Computed values

ordered In0.2Al0.8P (space group R3m, rhombohedral), (11-20) facet, thickness t = 7.8 Å
functional: PBE
ionization potential: 5.66 eV

B20 CoSi, Ga_Si, substituted fraction x = 1/16
functional: PBE
lattice constant a: 4.443 Å
mean distance from the doped site to its 13 nearest neighbours: 2.582 Å
change in volume per atom: 0.952 %

vacancy-ordered double perovskite Rb2WCl6 (space group Fm-3m), (111) surface, 11.4 Å film
functional: PBE
remark: doubtful: it includes the strain energy of another functional's geometry
surface energy: 0.06 J/m²

Co4HfZrSi4 (space group Cmmm, orthorhombic)
functional: MACE-MPA-0 (machine-learned potential)
volume: 13.5 Å³ per atom

ordered MoS0.5Se1.5 (space group P3m1, trigonal), P_S, substituted fraction x = 1/4
functional: rev-vdW-DF2
calculated widest gap near the Fermi level: 0.350 eV
calculated gap between filled and empty levels: 0.000 eV

Pb2Ge2Se3Te3 (space group Cm, monoclinic)
functional: optB88-vdW
remark: doubtful: it includes the strain energy of another functional's geometry
energy of formation: -0.12 eV per atom

PtNi2 (space group Immm, orthorhombic)
functional: vdW-DF-C09
volume: 12.2 Å³ per atom

β-GaS (space group P63/mmc), sheet, 2 layers
functional: LDA
cleavage energy: 0.14 J/m²

wurtzite AgBr (space group P63mc, hexagonal), (11-20) facet, thickness t = 13.1 Å
functional: r²SCAN
remark: doubtful: it includes the strain energy of another functional's geometry
surface energy: 0.09 J/m²

AlCl3, free-standing 2D crystal
functional: r²SCAN
electron affinity: 2.00 eV

AcN (space group P63mc, hexagonal), C_N, substituted fraction x = 1/24
functional: PBEsol
density of states within about 0.4 eV of the Fermi level: 0.190 states/eV per atom

MoAg (space group P21/m), Ti substituting for Mo, 1 in 16
functional: r²SCAN
remark: doubtful: it includes the strain energy of another functional's geometry
substitution energy: -0.73 eV

TiNiSi2 (space group Pmn21, orthorhombic), (100) facet, thickness t = 5.7 Å
functional: LDA
density of states within about 0.2 eV of the Fermi level: 0.707 states/eV per atom

PbSe, (110)-oriented film, approximately 15 Å thick, with Ge on the outermost Pb sites
functional: PBE
calculated band gap: 0.00 eV

BiSbSTe2, As_Te (next to 3 Sb) in a sheet, 12.5% As doping
functional: PBEsol
height between the outermost atoms: 6.985 Å
mean distance from the doped site to its 3 nearest neighbours: 2.730 Å
change in area per atom: -1.952 %

MoTe4Br (space group P-1)
functional: r2SCAN+rVV10
remark: doubtful
hole mass (harmonic mean over directions): 0.842 m_e

HfSSe (space group P3m1, trigonal)
functional: GLLB-SC
calculated band gap: 1.30 eV

Ti6IrAu (space group Pm-3, cubic), Pd_Au, substituted fraction x = 1/4
functional: PET-OMAD-S (machine-learned potential)
substitution energy: 0.14 eV

ScZrTiTaO8 (space group I-4, tetragonal)
functional: r²SCAN
remark: doubtful: it includes the strain energy of another functional's geometry
energy of mixing from ScTi2TaO8 and ScZr2TaO8 in the I-4 structure: 21.57 meV/atom

Ag3Cd (space group P63/mmc, hexagonal), neutral V_Ag, Ag-rich limit, 24-atom supercell
functional: r²SCAN
defect formation energy: 0.56 eV

SiO2 (space group Pna21, orthorhombic), (010) facet, thickness t = 10.6 Å
functional: PBEsol
calculated smallest direct gap: 3.804 eV
measured: bulk SiO2 (P42/mnm): optical gap 8.75 eV (single crystal, 290 K, optical absorption threshold)

BaCaRe2H18 (space group P-3m1)
functional: PET-OMAD-S (machine-learned potential)
remark: doubtful: the cell and its end members may not have kept one structure
energy of mixing from CaReH9 and BaReH9 in the P63/mmc structure: 2.730 meV/atom

Pb3Se2Te (space group P21/m, monoclinic), (010) facet, thickness t = 4.4 Å
functional: PBE
calculated band gap: 1.47 eV

CoCr2O4 (space group I41/amd, tetragonal)
functional: r²SCAN
lattice constant a: 5.884 Å
lattice constant c: 8.329 Å

W2MoN3 (space group Amm2, orthorhombic), +1% biaxial strain in the (001) plane ({10-10} of the parent hexagonal lattice)
functional: LDA
density of states within about 0.4 eV of the Fermi level: 0.539 states/eV per atom

Hf2TiVO8 (space group Pm, monoclinic), neutral Vac_O (site 1 of 8), supercell size: 24 atoms
functional: r²SCAN
net spin moment of the cell: 2 μB
largest spin moment on one atom: 0.751 μB

rutile VO2 (space group P42/mnm), (001) surface, 5.7 Å film
functional: PBEsol
density of states within about 0.2 eV of the Fermi level: 0.511 states/eV per atom
spin polarisation near the Fermi level: 98.08 %
largest spin moment on one atom: 1.132 μB

YSc3AlN5 (space group Cm, monoclinic), C_N (next to 4 Sc and 2 Y), substituted fraction x = 1/15
functional: r²SCAN
calculated widest gap near the Fermi level: 0.457 eV
calculated gap between filled and empty levels: 0.000 eV

Ti5NbRu6 (space group I4/mmm, tetragonal)
functional: r²SCAN
remark: doubtful
density of states within about 0.4 eV of the Fermi level: 0.470 states/eV per atom

FeTi2P2Cl2 (space group Cm, monoclinic)
functional: PET-OMat-S (machine-learned potential)
remark: without LO-TO splitting
top optical phonon: 376 cm⁻¹

RuSbS (space group P21/c, monoclinic)
functional: PBEsol
lattice constant a: 6.177 Å
lattice constant b: 6.108 Å
lattice constant c: 6.185 Å
density: 7.815 g/cm³
mean distance to the nearest neighbour: 2.402 Å
β of the conventional cell: 111.8 °
measured: density 7.76 g/cm³ (arsenopyrite type, 298 K, X-ray density)

HfSnO4 (space group Pnc2, orthorhombic)
functional: SevenNet-l3i5 (machine-learned potential)
volume: 12.4 Å³ per atom